Simulation summary

Experimentally, BaS2 (C2/c) has a highest zone-centre phonon of 474 cm⁻¹ (nanostructure, Raman). Calculations on barium disulfide (space group #71) with PBEsol (remark: without LO-TO splitting) yield a highest zone-center phonon frequency of 470 cm⁻¹.